Simulation summary

PET-OMat-S+D3(BJ) (machine-learned potential) predicts that RbKSb2S4 (C2) (biaxial ε_∥ = -0.8%, (001) plane) has a min. optical phonon freq. at Γ (imag. as negative) of 42.47 cm⁻¹. GGA-PBEsol predicts that Al2Ge2O7 (C2/m) has a min. optical phonon freq. at Γ (imag. as negative) of -95.99 cm⁻¹, an average high-frequency dielectric constant of 3.441 and a directionally averaged long-wavelength refractive index of 1.855. r²SCAN predicts that ZrSiC2 (P3m1) has a min. optical phonon freq. at Γ (imag. as negative) of 177.0 cm⁻¹, a Tr(κ_L)/3 at 300 K of 43.20 W/mK, a lattice thermal conductivity κ_⊥ (normal to c) at 300 K of 49.18 W/mK, a lattice thermal conductivity parallel to c (300 K) of 31.25 W/mK and a κ_l,avg (300 K, no isotope scattering) of 46.41 W/mK. Measurements on WSe2 (P63/mmc) find a thermal conductivity of 40 W/(m K) (in the basal plane, 295 K, time-domain thermoreflectance) and a thermal conductivity of 2 W/(m K) (along c, bulk). rev-vdW-DF2 predicts that 2H-WSe2 (P63/mmc) has a min. optical phonon freq. at Γ (imag. as negative) of 22.32 cm⁻¹, a Tr(κ_L)/3 at 300 K of 34.91 W/mK, a lattice thermal conductivity κ_⊥ (normal to c) at 300 K of 51.02 W/mK, a lattice thermal conductivity parallel to c (300 K) of 2.711 W/mK and a κ_l,avg (300 K, no isotope scattering) of 37.38 W/mK. HISS gives V5Al (Cmmm) (at 5 GPa) a min. optical phonon freq. at Γ (imag. as negative) of 160.3 cm⁻¹. DFT-LDA gives SbSeO (I4/mmm) a min. optical phonon freq. at Γ (imag. as negative) of 43.44 cm⁻¹. r²SCAN gives Ir4Cu3 (R3) (20 GPa) a min. optical phonon freq. at Γ (imag. as negative) of 113.3 cm⁻¹. r2SCAN+D3(BJ) gives CdSiS3 (R-3) (with the lattice vectors of ZnSiS3) a min. optical phonon freq. at Γ (imag. as negative) of 67.21 cm⁻¹.